First-principles data

Within DFT-r2SCAN, the (201) surface of ScPtSi (Pnma) is found to have a surface energy γ of 1.70 J m⁻².
Within DFT-r2SCAN, Nb5W3 (R-3m) is found to have a calculated density of 12.33 g/cm^3, an E_compound − E_competing phases of 10 meV/atom, a cohesive energy of 7.04 eV/atom and an electronic density of states at the Fermi level N(EF) of 0.77 per eV per atom.
The (01-15) surface of CePa2O7 (R-3m) was studied in DFT-r2SCAN, where its surface energy γ equals 1.00 J m⁻².
Pb16Zn4Ti4Nb7AsO48(021) surface (Cm) was studied in DFT-r2SCAN, where its surface energy γ equals 0.78 J m⁻².
scandium sesquitelluride (P3m1) was studied in r²SCAN+rVV10, where its volume equals 33.5 Å^3/atom. When Sc2Te3 (Fddd) is measured, the volume is 29.41 Å³/atom (298 K, diffraction).
Within r²SCAN+rVV10, In5Te6 (C2/m) is found to have a ΔHf of -0.41 eV/atom.
Within DFT-HSE06, zinc gallium sulfide (P-42m) is found to have a computed direct gap Eg^dir of 3.17 eV and a computed E_gap with SO coupling of 3.14 eV.
BaPtSn3 (I4mm) was studied in r²SCAN+rVV10, where its compression modulus equals 72 GPa.
Rh2AuSn4 (R-3m) was studied in DFT-r2SCAN, where its net magnetic moment μ equals 0.00 μB per atom.
Within DFT-PBEsol, DyPt2In(10-11) surface (P6_3/mmc) is found to have a vacuum work function of 3.43 eV.
Ag2CdSnSe4 (Pm) was studied in r²SCAN+rVV10, where its computed electronic band gap equals 0.00 eV.
Within DFT-r2SCAN, Au2RhIn (P4/mmm) is found to have a ΔHf of -0.24 eV/atom.
Within r²SCAN+rVV10, Ag2HgGeSe3S (Pmn21) is found to have a computed electronic band gap of 0.21 eV.
Within DFT-r2SCAN, Cu3SbSe4 (I-42m) is found to have a ΔHf of -0.23 eV/atom. Measurements on it find a formation enthalpy of -178.6 kJ/mol, or -0.2314 eV/atom (298 K, EMF).
Within the study of adsorption in BEEF-vdW (on RPBE's structures), the (001) surface of SrAuGa6 (P4/mmm) (slab: large) is found to have a BEEF-vdW ensemble uncertainty in the O adsorption energy of 0.35 eV.
Within DFT-PBEsol, Zr3AsTe3 (P21/m) is found to have a net magnetic moment μ of 0.00 μB per atom.
The (103) surface of HoRh2Si2 (I4/mmm) was studied in DFT-r2SCAN, where its vacuum work function equals 4.27 eV.
UCo2Ge2 (I4/mmm) was studied in DFT-r2SCAN, where its net magnetic moment μ equals 0.06 μB per atom.
TaNbC (P3m1) was studied in DFT-r2SCAN, where its modulus of rigidity (G) equals 129 GPa and its Young's modulus E equals 330 GPa.
Within DFT-r2SCAN, U2Ir3Al (R-3m) is found to have a compression modulus of 200 GPa.
Within r²SCAN+rVV10, CsVOF3 (Pbam) is found to have a maximum magnetic moment on an individual atom of 0.71 Bohr magnetons, a magnetization of 0.00 T and an E(lowest non-FM order) − E(FM) of -10 meV per magnetic atom.
Sr2Nb2O7 (Cmc21) was studied in DFT-HSE06, where its ΔHf equals -3.03 eV/atom.
Within DFT-r2SCAN, Pt3Te2 (Cmcm) is found to have a ΔHf of -0.07 eV/atom.
Within QSGW, spinel ZnGa2O4 (Fd-3m) is found to have a computed electronic band gap of 6.33 eV.
Within DFT-r2SCAN, HfSbH (P-6m2) is found to have a ΔHf of -0.60 eV/atom.
GaAlSb2 (P-4m2) was studied in r²SCAN+rVV10, where its calculated density equals 4.90 g/cm^3, its E_compound − E_competing phases equals 4 meV/atom and its cohesive energy equals 3.31 eV/atom.
Li5Ti3O8 (R-3m) was studied in DFT-r2SCAN (remark: the magnetic order is undecided), where its maximum magnetic moment on an individual atom equals 0.22 Bohr magnetons, its magnetization equals 0.00 T, its abs((N_↑ − N_↓)/(N_↑ + N_↓)) at EF equals 0.00 % and its E(lowest non-FM order) − E(FM) equals -2 meV per magnetic atom.
Ba3ZnO4 (Pnma) was studied in r²SCAN+rVV10, where its calculated density equals 6.44 g/cm^3, its E_compound − E_competing phases equals 80 meV/atom and its cohesive energy equals 4.99 eV/atom.
Re2B3 (P63/mmc) was studied in DFT-r2SCAN, where its modulus of rigidity (G) equals 271 GPa and its Young's modulus E equals 650 GPa.
Within DFT-r2SCAN, Fe3CoAl4 (P4/mmm) is found to have an RMS Fermi velocity vF,rms of 3.96 10⁵ m/s, a plasma energy along the a direction of 2.79 eV, a plasma energy along the b direction of 2.79 eV and an ωp (E ∥ c) of 2.65 eV.
LiSr2ReN4 (P2_1/m) was studied in r²SCAN+rVV10, where its minimum CB to CB+1 separation ΔE_min around the CBM equals 1.00 eV, its electron effective mass in the lightest direction equals 0.55 mₑ, its effective electron mass mn* in the direction of largest mass equals 2.25 mₑ, its splitting between the spin-up and spin-down conduction band minima equals 0.00 eV, its CB to CB+1 separation ΔE at the CBM k-point equals 1.11 eV and its closest approach in energy of the top valence band to the next lower band around the VBM equals 0.21 eV.
Within DFT-r2SCAN, Dy2SeS (R-3m) (remark: 4f moments left out) is found to have a net magnetic moment μ of 0.00 μB per atom.